Simulation summary

When Ga2Al2PN3 [P3m1] is calculated with DFT (PBEsol), the volume is 13.0 Å³ per atom. We ran TM on Ti8In [I4/mmm] and found that its volume is 17.5 Å³ per atom. When InBSb2 [P-4m2] (-1.6% uniaxial strain parallel to [001]) is calculated with DFT-LDA, the volume is 24.3 Å³ per atom. We ran r2SCAN meta-GGA on Zr3NiPdCuAl3 [P-6] and found that its volume is 16.7 Å³ per atom. When L12 TaCo3 is calculated with r2SCAN meta-GGA, the volume is 11.7 Å³ per atom. Measurements on it find a volume of 12.36 Å³/atom (diffraction). When ZrPt2S2Te4 [P3m1] (biaxially strained by +0.75% in the (0001) plane) is calculated with r2SCAN+rVV10, the volume is 24.3 Å³ per atom. When Cs3Rb2AgSb2 [R-3m] is calculated with SevenNet-0+D3(BJ) (machine-learned potential), the volume is 43.0 Å³ per atom. When cesium hexafluorobromate (CsBrF6) [R-3m] is calculated with DFT-LDA, the volume is 16.6 Å³ per atom. Measurements on CsBrF6 (R-3) find a volume of 17.48 Å³/atom (diffraction).